DFT results

monoclinic Na2MgSnSSe3 [Cm] | MS0 | formation energy: -0.99 eV per atom
orthorhombic ZrCuAl [Imma] | GGA-PBEsol | formation energy: -0.41 eV per atom
tetragonal FeNiAl2 [P4/mmm] | HSE | formation energy: -0.33 eV per atom; vs experiment: AlFe0.5Ni0.5 (alloy, Pm-3m): formation enthalpy = -89 kJ/mol (high-temperature direct synthesis calorimetry)
MoCu3 [Pmmm] | optB88-vdW (remark: doubtful: it includes the strain energy of another functional's geometry) | formation energy: 0.23 eV per atom